1. ordered CdS₀.₅Te₀.₅ (Pmn2₁, no. 31), at 1.5 GPa: optB88-vdW theoretical band gap 0.3 eV
2. Y₂S₂Se (Immm, no. 71), +4.5% shear strain between [010] and [100]: AM05 theoretical band gap 1.8 eV
3. ordered Sc₀.₇₅Al₀.₂₅N (C2/m, no. 12): DFT-HSE06 theoretical band gap 1.4 eV
4. wurtzite zinc telluride: evGW0@PBEsol theoretical band gap 2.3 eV [experimental value: ZnTe (P63mc): band gap 2.3 eV (nanostructure, micro-photoluminescence of single nanowires at room temperature)]
5. Si₂STeSe₂ (Cm, no. 8): r2SCAN+D3(BJ) theoretical band gap 1.8 eV
6. GaCuAgIr (F-43m, no. 216), on the lattice of IrPdCuGa: DFT-HSE06 theoretical band gap 0.0 eV
7. MoW₂S₆ (Cm, no. 8), +2.4% biaxial strain in the (001) plane, other dimensions held: HSE06+D3(BJ) theoretical band gap 1.4 eV
8. BaNa₄As₂ (R-3m, no. 166): GW (G0W0@HSE06) theoretical band gap 1.3 eV
9. AlMnCo₂ (P4/mmm, no. 123): DFT-HSE06 theoretical band gap 0.0 eV
10. Ba₂GeO₄ (barium orthogermanate) (I4/mmm, no. 139), on the lattice of Ba2SnO4: evGW0@r2SCAN theoretical band gap 4.1 eV
11. Zn₃Mg₂S₂Se₃ (R3m, no. 160): DFT-HSE06 theoretical band gap 2.8 eV
12. Ca₆S₅Te (C2/m, no. 12): DFT-HSE06 theoretical band gap 3.0 eV